Simulation summary

With optPBE-vdW, we obtain for D024 ZrPd3 an atomic volume of 16.5 Å³/atom. Experiment gives ZrPd3 (P63/mmc) a volume of 15.74 Å³/atom (diffraction). Calculations on HfTaNbWSi2 in Ama2 with PBEsol+DMFT yield a largest lasting magnetic moment of any d shell in the paramagnetic regime of 0.103 μB, a largest instantaneous d-shell magnetic moment of 1.726 μB and a mass enhancement m*/m of 1.028. Calculations on Nb3Si2 in No. 127 ((100) plane strained biaxially by -0.8%) with PBEsol yield a density of states within about 0.2 eV of the Fermi energy of 0.696 states/eV per atom, a strain energy E_s of 2.438 meV/atom and an avg. in-plane stress (+ = tension) of -2.908 GPa. With LDA, we obtain for Heusler TiCo2Sn in No. 225 ((110) plane strained biaxially by -1.5%) a density of states within about 0.2 eV of the Fermi energy of 0.968 states/eV per atom, a mean carrier speed at the Fermi energy of 1.862 10⁵ m/s, a spin polarisation in the vicinity of the Fermi level of -17.37 % and a largest atomic spin magnetic moment of 0.678 μB. Experimentally, unstrained TiCo2Sn (Fm-3m) has an ordered moment of 1.03 μB (for Co, Moment per Co). With PBEsol, we obtain for Fe3Co in No. 71 ((010) plane strained biaxially by +3%) a net spin moment of 2.36 μ_B/atom. Experiment gives unstrained Fe0.75Co0.25 (alloy, Im-3m) a saturation moment per atom of 2.45 μB (magnetization). With LDA, we obtain for La3Cu4In4 in No. 217 a theoretical E_gap of 0.00 eV. Calculations on Cu2HgPbS3Se in P1 (P1 order with 50% unlike pairs) with PET-OMAD-S (machine-learned potential) yield a formation energy per atom of -0.22 eV atom⁻¹. Calculations on Sr3MnN3 in No. 176 (without spin polarization) with r²SCAN yield an atomic volume of 19.2 Å³/atom.